First-principles data

formula & symmetry & case & functional & remark & result & experimental value \\
\hline
AlNO4 & P3221 & - & DFT (PBEsol) & without LO-TO splitting & top optical phonon 1047 cm-1 & - \\
GaInN$_2$ & R3m, #160 & - & DFT (PBEsol) & - & volume 13.4 Å³/atom & - \\
GeO$_4$Si & C2, #5 & uniaxial strain ∥ [001]: -1.5% & DFT (PBEsol) & doubtful & hole mass (harmonic mean over directions) 4.308 m_e & - \\
zinc-blende iron mononitride & - & +1.5% (001) biaxial strain, out-of-plane dimension fixed & AM05 & - & density of states within about 0.2 eV of the Fermi level 0.703 states/eV per atom; mean Fermi velocity 3.476 10⁵ m/s & - \\
In4AlAs5 & Cm & +3% uniaxial strain along [010], other dimensions held & DFT (PBEsol) & - & energy relative to the unstrained cell 7.299 meV/atom; uniaxial stress, positive in tension 2.854 GPa & - \\
Ge$_7$Sn & P3m1, #156 & - & r2SCAN meta-GGA & - & energy of formation 0.05 eV/atom & - \\
NaSn$_2$ & Fd$\bar{3}$m, #227 & - & DFT (PBE) & doubtful & density of states within about 0.4 eV of the Fermi level 0.578 states/eV per atom & - \\
MnP-type chromium(III) phosphide & - & -3% biaxial strain parallel to (100) & DFT (PBE) & - & density of states within about 0.2 eV of the Fermi level 0.788 states/eV per atom; energy relative to the unstrained cell 26.61 meV/atom; mean in-plane stress, positive in tension -12.12 GPa & - \\
Ga$_2$N$_5$Sc$_2$Y & I4mm, #107 & constrained to the YSc$_2$In$_2$N$_5$ lattice & vdW-DF-C09 & - & calculated band gap 0.00 eV & - \\
InN$_6$Sc$_4$Y & Cm, #8 & uniaxial strain ∥ [010]: -1.5% & r2SCAN meta-GGA & - & lattice constant a 10.32 Å; lattice constant b 4.544 Å; lattice constant c 6.552 Å; density 5.329 g/cm³; mean distance to the nearest neighbour 2.230 Å; shortest distance from N to its first shell of neighbours 2.207 Å & - \\
AsPPbZn$_2$ & P4mm, #99 & - & PET-OMAD-S (machine-learned potential) & - & energy of formation 0.00 eV/atom & - \\
cubic caesium lead fluoride & - & +1.5% (001) biaxial strain, out-of-plane dimension fixed & DFT (PBE) & doubtful & lowest optical phonon at the zone centre (negative if imaginary) -27.57 cm⁻¹ & - \\
Cr4GaAlC2 & P-6m2 & - & DFT (PBE) & - & density of states within about 0.2 eV of the Fermi level 0.793 states/eV per atom & - \\
monoclinic hafnium dioxide & - & uniaxial strain ∥ [010]: -1% & PET-OMAD-S (machine-learned potential) & - & energy relative to the unstrained cell 0.907 meV/atom; uniaxial stress, positive in tension -2.495 GPa & - \\
Al$_4$Br$_7$ & R$\bar{3}$m, #166 & - & PET-MAD-S 1.6 (machine-learned potential) & without LO-TO splitting & top optical phonon 419 cm-1 & - \\
CaBiS2F & P4/nmm & on the lattice of SrBiS2F & PBE0@PBE & doubtful: the k-points may have missed a band edge, or a crossing of bands & calculated smallest direct gap 1.867 eV & - \\
lithiophilite (lithium manganese(II) phosphate) & - & +1.2% biaxial strain parallel to (001) & DFT (PBE) & - & lattice constant a 10.66 Å; lattice constant b 6.225 Å; lattice constant c 4.744 Å; density 3.309 g/cm³; mean distance to the nearest neighbour 1.726 Å; shortest distance from P to its first shell of neighbours 1.539 Å & LiMnPO4 (Pnma): a = 10.419, b = 6.088, c = 4.73 Å (150 K, four-circle X-ray diffraction, on the paper's own axes); unstrained LiMnPO4 (lithiophilite, Pnma): density 3.5 g/cm³ \\
AgSb2GaSe5 & P3m1 & - & optB88-vdW & - & energy of formation -0.26 eV/atom & - \\
wurtzite CdO & P63mc & +2% biaxial strain in the (11-20) plane & DFT (PBE) & - & calculated band gap 0.00 eV & unstrained CdO (Fm-3m): optical gap 2.3 eV (direct) \\
bismuth monotelluride (BiTe) & P6$_3$/mmc, #194 & - & PBE+D3(BJ) & - & density of states within about 0.2 eV of the Fermi level 0.819 states/eV per atom; mean Fermi velocity 4.732 10⁵ m/s; energy relative to the P-3m1 structure 374.8 meV/atom & - \\
B2 HfRu & Pm$\bar{3}$m, #221 & - & optB88-vdW & - & bulk modulus 200 GPa & - \\
HfCoNiSi2 & I-4m2 & - & DFT (PBE) & - & volume 13.5 Å³/atom & - \\
spinel tricobalt tetraoxide & - & under 3 GPa & mBJ & - & calculated band gap 0.00 eV & - \\
SiSn & R3m, #160 & - & r2SCAN meta-GGA & - & calculated smallest direct gap 0.709 eV & - \\
CGeSi$_2$ & Pmm2, #25 & - & PET-OMAD-S (machine-learned potential) & - & volume 15.4 Å³/atom & - \\
CN$_3$Ti$_4$ & P$\bar{3}$m1, #164 & - & MACE-MPA-0 (machine-learned potential) & - & shear modulus (Hill average) 159.5 GPa; Young's modulus (Hill average) 400.3 GPa; elastic constant C11 521.7 GPa; elastic constant C12 141.9 GPa; elastic constant C13 145.6 GPa; elastic constant C33 542.3 GPa & - \\
AlAsGaP & Cm, #8 & ε = +3% along [100], all other strain components zero & HSE06@PBE & - & calculated smallest direct gap 2.056 eV & - \\
CIn$_2$S & R$\bar{3}$m, #166 & - & DFT (PBEsol) & - & energy of formation 0.38 eV/atom & - \\
C$_4$DyLaRu$_6$ & P6/mmm, #191 & - & DFT (PBE) & - & density of states within about 0.4 eV of the Fermi level 0.743 states/eV per atom; spin polarisation near the Fermi level -42.81 %; largest spin moment on one atom 4.718 μB & - \\
CdHg$_3$MgTe$_6$Zn & P1, #1 & uniaxial strain ∥ [010]: +3.6% & HSE06@PBE & - & calculated smallest direct gap 0.772 eV & - \\
SnGe & P63/mmc & - & DFT (PBEsol) & - & volume 23.8 Å³/atom & - \\
Br$_3$Cl$_3$Cs$_2$Pb$_2$ & P$\bar{4}$m2, #115 & +2% biaxial strain parallel to (001) & HSE06 hybrid DFT & - & calculated band gap 2.79 eV & unstrained CsPbBr1.5Cl1.5 (alloy, Pnma): band gap 2.72 eV \\